DFT results

At the revTPSS level, GeHfO8Si2 (Pmmm) (pressure: 20 GPa) shows a volume of 9 Å³/atom.

According to SevenNet-l3i5 (machine-learned potential), O6SnSr2Ti (Fm-3m) ((001) biaxial strain, ε = -2%) has a volume of 13 Å³/atom.

According to DFT (PBEsol), As5B2In3 (R3m) has a volume of 22 Å³/atom.

According to DFT (PBEsol), VGeSi (F222) has a volume of 13 Å³/atom.

At the PBE+U level, Ag2Cr3SbO8 (R-3m) shows a volume of 13 Å³/atom.

At the SevenNet-0+D3(BJ) (machine-learned potential) level, CaCl4Zn (P2/m) shows a volume of 24 Å³/atom.

At the PET-OMat-S+D3(BJ) (machine-learned potential) level, LiCl (Fm-3m) (at 3 GPa) shows a volume of 15 Å³/atom. In experiments on LiCl (Fm-3m) at ambient pressure, the volume is 17.00 Å³/atom (diffraction).

According to PET-OMat-S (machine-learned potential), rhombohedral BiFeO3 (R3c) (-1.6% uniaxial strain along [0001]) (remark: not the ground state) has a volume of 13 Å³/atom. In the lab, unstrained BiFeO3 (R3c) shows a volume of 12.47 Å³/atom (295 K, diffraction).

According to DFT (PBEsol), Cd2F6Zn (Immm) has a volume of 12 Å³/atom.

According to DFT (PBEsol), CrO6Sr2Ti (Fm-3m) has a volume of 11 Å³/atom.

According to PBE+U, B7Er4EuFe2 (Cmmm) has a volume of 15 Å³/atom.

According to DFT (PBE), ErGdO8V2 (I-4m2) has a volume of 14 Å³/atom.

At the DFT (PBEsol) level, hcp Pd shows a volume of 15 Å³/atom. Experiment gives Pd (Fm-3m) a volume of 14.71 Å³/atom (diffraction).

At the DFT (PBE) level, kesterite-type Cu2MnS4Sn shows a volume of 21 Å³/atom.

At the GFN1-xTB (tight binding) level, AlGa5N6 (R3) shows a volume of 13 Å³/atom.

At the DFT-LDA level, NiCl2 (C2/m) (remark: not the ground state) shows a volume of 18 Å³/atom. When NiCl2 (R-3m) is measured, the volume is 20.31 Å³/atom (diffraction).